Computed values

Calculations on trigonal YOF (0001) (18.8 Å film) with HSE06@PBE yield a conduction band minimum below the vacuum level of 1.23 eV. With DFT-r2SCAN, we obtain for the (010) surface of ZrTiSi2 (space group P21/m) (7.4 Å film) a density of states within about 0.2 eV of the Fermi energy of 0.526 states/eV per atom. With rSCAN, we obtain for the (110) face of sylvite (KCl) (13.3 Å film) (remark: doubtful: it includes the strain energy of another functional's geometry) a surface energy γ of 0.29 J/m2. Measurements on KCl (Fm-3m) find a surface energy of 0.11 J/m² (298 K). Calculations on cubic La3BiAl4O12 (space group Im-3m, No. 229) with DFT-r2SCAN yield a density ρ of 7.130 g/cm3, a nearest-neighbor distance averaged over all atoms of 2.045 Å, an a-axis length of 7.555 Å, a La–neighbour distance averaged over the 12 closest atoms of 2.671 Å and a Bi–neighbour distance averaged over the 12 closest atoms of 2.672 Å. Calculations on a neutral beryllium vacancy defect in cubic BeCo2Si (space group Fm-3m, No. 225) (32-atom cell, from the pure elements) with PET-OMat-S (machine-learned potential) yield a defect formation enthalpy ΔHf of 1.22 eV. With PBE+D3(BJ), we obtain for a substitutional arsenic impurity at the tellurium site in monoclinic ordered PtSSe0.5Te0.5 (space group Pm, No. 6) (25% As) a density of states within about 0.4 eV of the Fermi energy of 0.218 states/eV per atom. With DFT-PBEsol, we obtain for a substitutional hafnium impurity at the titanium site in monoclinic TiNb2N3 (space group P21/m, No. 11) (1 in 4) a substitution energy of 0.12 eV. Calculations on neutral hydrogen at an interstitial site in cubic Yb (space group Fm-3m, No. 225) (27-atom cell) with DFT-PBEsol yield a maximum host-atom displacement of 0.094 Å. Calculations on a neutral copper vacancy defect in rhombohedral CuAl7 (space group R-3m, No. 166) (32-atom cell, Al-rich) with MACE-MPA-0 (machine-learned potential) yield a defect formation enthalpy ΔHf of 0.58 eV. With DFT-PBE, we obtain for trigonal NbMo2 (10-10) (space group P-3m1, No. 164) (5.3 Å film) (remark: doubtful: it includes the strain energy of another functional's geometry) a surface energy γ of 2.52 J/m2. With TPSS, we obtain for rock-salt PbTe (001) (9.7 Å film) a calculated electronic band gap of 0.89 eV. When bulk PbTe (rock salt, Fm-3m) is measured, the band gap is 0.19 eV (4 K, earlier experiment). With GLLB-SC, we obtain for a sheet of 1T-HfS2 (space group P-3m1) (3 layers) a calculated electronic band gap of 2.33 eV. As measured, bulk HfS2 (1T, CdI2-type, P-3m1) has a band gap of 1.99 eV (300 K, optical absorption). Calculations on HgSnNP (space group P3m1) with DFT-PBE yield a ΔEf of 0.49 eV atom⁻¹. With HSE06@PBE, we obtain for delafossite AgAlO2 (11-20) (space group R-3m, No. 166) (5.8 Å film) a conduction band minimum below the vacuum level of 3.41 eV. Calculations on trigonal InGa2B3N3P3 (space group P31m, No. 157) with DFT-PBE yield a ΔEf of -0.30 eV atom⁻¹. Calculations on neutral cobalt on the aluminum site in B2 CoAl (32-atom cell) with DFT (LDA) yield a density of states within about 0.4 eV of the Fermi energy of 0.620 states/eV per atom, a spin polarisation of the electronic states near the Fermi level of -14.56 %, a total magnetic moment per cell of 2.458 Bohr magnetons and a largest local magnetic moment (spin contribution) of 1.383 Bohr magnetons. Calculations on tetragonal WGe2 (001) (space group I4/mmm, No. 139) (8.2 Å film) with DFT-PBEsol yield a nearest-neighbor distance averaged over all atoms of 2.668 Å, a vertical distance between the film's topmost and bottommost nuclei of 6.843 Å and a shortest interatomic distance of 2.655 Å. With r2SCAN+D4, we obtain for the (110) surface of stishovite (SiO2) (space group P42/mnm) (14.8 Å film) a conduction band minimum below the vacuum level of 3.54 eV. Experiment gives SiO2 (amorphous) an electron affinity of 0.9 eV (300 K, approximate). Calculations on the (010) surface of Ga4AlAs5 (space group Cm) (4.1 Å film) with PBE0@PBE yield a calculated electronic band gap of 2.97 eV. Experimentally, Al0.2Ga0.8As (alloy, F-43m) has a band gap of 1.76 eV (film, low temperature, -400 mV bias, photocurrent onset). With MACE-MPA-0 (machine-learned potential), we obtain for the neutral vacancy in hcp Os (36-atom cell, from the pure elements) a defect formation enthalpy ΔHf of 3.06 eV. Calculations on monoclinic Pt2Ni3 (space group C2/m, No. 12) with DFT-PBE yield a mean atomic volume of 13.0 Å³/atom. With DFT-r2SCAN, we obtain for a substitutional boron impurity at the carbon site (next to 4 Si) in tetragonal HfSi4C5 (space group I-4, No. 82) (1 in 20) a substitution energy of 2.04 eV. With DFT-PBE, we obtain for a neutral tellurium vacancy defect in rhombohedral PbSnSTe (space group R3m, No. 160) (28-atom cell, from the pure elements) a defect formation enthalpy ΔHf of 1.96 eV. With DFT-PBE, we obtain for rhombohedral Al2CS (11-20) (space group R3m, No. 160) (13.8 Å film) a conduction band minimum below the vacuum level of 3.86 eV. Calculations on a sheet of Sb8Se6TeS5 with DFT-HSE06 yield an IP of 5.35 eV. With DFT-PBE, we obtain for rhombohedral Al2S3 (10-11) (space group R-3c, No. 167) (7.5 Å film) a surface energy γ of 0.12 J/m2. Calculations on tetragonal ZnSnSb2 (space group P-4m2, No. 115) with DFT-PBEsol yield a mean atomic volume of 25.8 Å³/atom. Calculations on monoclinic VCrPt4 (100) (space group C2/m, No. 12) (12.6 Å film) with DFT-PBE (remark: not the ground state) yield a density of states within about 0.2 eV of the Fermi energy of 0.952 states/eV per atom, a spin polarisation of the electronic states near the Fermi level of 20.29 % and a largest local magnetic moment (spin contribution) of 2.993 Bohr magnetons. With SCAN, we obtain for neutral silver on the lead site in trigonal Ag5Pb2O6 (space group P-31m, No. 162) (26-atom cell) a density of states within about 0.4 eV of the Fermi energy of 0.189 states/eV per atom. With non-SCC DFTB (tight binding), we obtain for 3C-SiC (space group F-43m) a mean atomic volume of 10.5 Å³/atom. Experiment gives it a volume of 10.35 Å³/atom (diffraction). Calculations on a substitutional mercury impurity at the aluminum site in tetragonal ordered CuGa0.5Al0.5S2 (space group I-4, No. 82) (1 in 4) with DFT-PBE yield a calculated maximum bandgap in the neighbourhood of the Fermi energy of 0.961 eV and a calculated energy separation between the highest filled and lowest empty states of 0.000 eV. Calculations on orthorhombic W2Mo (010) (space group Fmmm, No. 69) (6.8 Å film) with EAM (force field) yield a surface energy γ of 2.43 J/m2.